DFT results

When orthorhombic Fe$_2$PtNi$_5$ (space group Pmm2, orthorhombic) (+1% uniaxial strain along [001]) is calculated with PBEsol, the N(E) within ~0.4 eV of E$_F$ is 0.907 states/eV per atom, the spin polarisation in the vicinity of the Fermi level is -54.78 %, the largest local spin magnetic moment μ$_{spin}$ is 2.912 Bohr magnetons, the strain energy per atom is 0.650 meV/atom and the uniaxial tensile stress (negative in compression) is 1.817 GPa.

We ran PBEsol on tetragonal Pb$_3$STe$_2$ (space group I4/mmm, tetragonal) (+2.4% uniaxial strain along [001], other dimensions held) (remark: doubtful: the gap is so narrow that the bands may be crossed or inverted) and found that its calculated lowest direct band-gap energy E$_{dir}$ is 0.155 eV.

When hexagonal NbMoSe$_4$ (space group P-6m2, hexagonal) is calculated with LDA (remark: doubtful: it includes the strain energy of another functional's geometry), the E$_{form}$ is -0.79 eV per atom.

We ran PET-OMat-S (machine-learned potential) on trigonal SnGe$_2$SeTe$_2$ (space group P-3m1, trigonal) and found that its lowest Γ-point phonon frequency excluding acoustic modes (imaginary reported as negative) is -85.00 cm⁻¹.

When monoclinic Bi$_4$AsO$_4$I (space group C2/m, monoclinic) is calculated with PBEsol, the atomic volume is 19.5 A^3/atom.

When monoclinic HfO$_2$ (+2% biaxial strain in the (001) plane) is calculated with PBE, the ε$_⊥$ (normal to the (001) plane) is -1.665 %.

When Ge3Si (space group P-6m2) (-1.5% uniaxial strain along [0001]) is calculated with PET-OMAD-S (machine-learned potential) (remark: without LO-TO splitting), the highest Γ-point phonon frequency is 393 cm⁻¹.

When InScN2 (space group P3m1) is calculated with r2SCAN, the C13 is 114.9 GPa, the C33 is 130.2 GPa and the C44 is 62.65 GPa.

When zinc-blende MgTe is calculated with r2SCAN+D4, the atomic volume is 33.3 A^3/atom. Experiment gives MgTe (P63mc) a volume of 32.42 Å³/atom (diffraction).

We ran rigid-ion Morse (force field) on orthorhombic ScAlO$_3$ (space group Imma, orthorhombic) and found that its arithmetic mean of the Voigt and Reuss shear moduli is 93.86 GPa, its E$_{Hill}$ is 245.6 GPa, its energy relative to the I4/mcm phase is -129.0 meV/atom, its polycrystalline Poisson's ratio ν (Hill average) is 0.308, its longitudinal acoustic velocity (polycrystalline average) is 9.133 km/s and its S-wave velocity of the polycrystalline material is 4.809 km/s. Experiment gives ScAlO3 (perovskite, Pnma) a shear modulus of 140 GPa (isotropic aggregate value), a longitudinal speed of sound of 10.08 km/s (isotropic aggregate value) and a transverse speed of sound of 5.72 km/s (isotropic aggregate value).

We ran r2SCAN on tetragonal Cu$_2$CdZrSe$_4$ (space group I-42m, tetragonal) (remark: doubtful) and found that its electron effective mass m* is 0.78 m_e.

We ran LDA on tetragonal Pb$_2$SeS (space group P-4m2, tetragonal) and found that its electron effective mass m* is 0.47 m_e.

We ran r2SCAN on WSnS3Se (space group P3m1) and found that its N(E) within ~0.2 eV of E$_F$ is 0.200 states/eV per atom.

When monoclinic As$_3$Ga$_2$AlN$_6$ (space group Cm, monoclinic) is calculated with PBEsol, the calculated band gap E$_g$ is 1.07 eV.

When BaSrCoNiO5 (space group Pmmm) (-4.5% biaxial strain in the (100) plane, other dimensions held) is calculated with PBE, the net magnetization is 0.41 μB per atom.

We ran PET-OMat-S (machine-learned potential) on rhombohedral Ta$_5$W$_2$C$_7$ (space group R-3m, rhombohedral) (+2.25% biaxial strain in the (0001) plane) and found that its strain energy per atom is 17.28 meV/atom and its average in-plane stress (tensile positive) is 10.98 GPa.

We ran vdW-DF-cx on BePbSTe (space group R3m) (+2.4% uniaxial strain along [11-20], other dimensions held) and found that its mean Fermi velocity ⟨v$_F$⟩ is 10.64 10⁵ m/s.

When ZrCl4 (space group P2/c) (+1.2% uniaxial strain along [100]) is calculated with HSE06@PBE, the calculated lowest direct band-gap energy E$_{dir}$ is 5.197 eV.

We ran PBE+D3(BJ) on MoAsF (space group R3m) (+2.25% uniaxial strain along [1-100]) and found that its strain energy per atom is 4.155 meV/atom and its uniaxial tensile stress (negative in compression) is 3.835 GPa.

We ran r2SCAN on rhombohedral Mn$_2$NH (space group R-3m, rhombohedral) (remark: doubtful) and found that its atomic volume is 8.1 A^3/atom.

When rhombohedral CsLiClBr (space group R3m, rhombohedral) (at 1 GPa) is calculated with PBE, the electron effective mass m* is 0.42 m_e.

We ran PBEsol on a sheet of CdBiO2Cl and found that its electron affinity is 3.65 eV.

We ran revPBE on CuIn2SnO6 (space group P-6m2) (remark: doubtful) and found that its spin polarisation in the vicinity of the Fermi level is 56.80 %.

When orthorhombic Li$_3$Ag$_2$F$_5$ (space group Immm, orthorhombic) (-1.6% biaxial strain in the (001) plane) is calculated with PBEsol, the hole conductivity effective mass (directional harmonic mean) is 1.960 m_e, the strain energy per atom is 1.809 meV/atom and the average in-plane stress (tensile positive) is -1.757 GPa.

We ran PBE+D3(BJ) on monoclinic BiNbI$_8$ (space group C2/m, monoclinic) (remark: without LO-TO splitting) and found that its highest Γ-point phonon frequency is 216 cm⁻¹.

We ran PBE on Bi2O3 (space group R-3c) and found that its E$_{form}$ is -1.19 eV per atom. Measurements on Bi2O3 (P21/c) find a formation enthalpy of -573.9 kJ/mol.

We ran HSE06@PBE on a 2D form of BiSb$_3$Te$_6$ and found that its electron affinity is 4.02 eV.

When trigonal Ga$_3$P$_2$As (space group P3m1, trigonal) (at 8 GPa) is calculated with GW (G0W0 from PBE), the calculated lowest direct band-gap energy E$_{dir}$ is 2.211 eV.

We ran PBEsol on tetragonal YGaAl$_2$N$_4$ (space group P-42m, tetragonal) (-0.5% uniaxial strain along [001]) and found that its average transverse strain is 0.200 %.

When PrFe4Co2P6 (space group Cmcm) is calculated with PBE, the E$_{form}$ is -0.42 eV per atom.

We ran PBE on monoclinic MgGeO$_3$ (space group C2/m, monoclinic) (+0.75% uniaxial strain along [100]) and found that its hole conductivity effective mass (directional harmonic mean) is 3.069 m_e, its strain energy per atom is 0.222 meV/atom and its uniaxial tensile stress (negative in compression) is 0.809 GPa.

We ran LDA on hexagonal Ti$_2$P$_4$Se (space group P-6m2, hexagonal) (remark: doubtful: it includes the strain energy of another functional's geometry) and found that its E$_{form}$ is -0.06 eV per atom.